Computed values

At the r²SCAN level, ScIrO4 in P2/c shows a shear modulus μ of 74 GPa and a Young's modulus of 198 GPa.

According to r²SCAN, cubic Ti<sub>2</sub>Rh<sub>6</sub>B in #225 has a shear modulus μ of 122 GPa and a Young's modulus of 314 GPa.

At the r2SCAN+U level, rhombohedral NiRhF<sub>6</sub> in #148 shows a shear modulus μ of 34 GPa and a Young's modulus of 82 GPa.

At the r²SCAN level, tetragonal MgZnSi<sub>2</sub>As<sub>4</sub> in #82 shows a shear modulus μ of 39 GPa and a Young's modulus of 98.5 GPa.

At the r²SCAN level, Fe7Ni2 in P-3m1 shows a shear modulus μ of 89 GPa and a Young's modulus of 229 GPa.

At the r²SCAN level, MAB phase Mn2AlB2 in Cmmm shows a shear modulus μ of 140 GPa and a Young's modulus of 314 GPa. In the lab, it shows a shear modulus of 102 GPa (with 9 to 12 vol% of impurity phases, at 300 K, by resonant ultrasound spectroscopy, on a polycrystal) and a Young's modulus of 243 GPa (with 9 to 12 vol% of impurity phases, at 300 K, by resonant ultrasound spectroscopy, on a polycrystal).

At the r²SCAN level, monoclinic aluminium niobate shows a shear modulus μ of 67 GPa and a Young's modulus of 178 GPa.

At the r²SCAN level, trigonal Fe<sub>5</sub>Ge in #164 shows a shear modulus μ of 47 GPa and a Young's modulus of 129 GPa.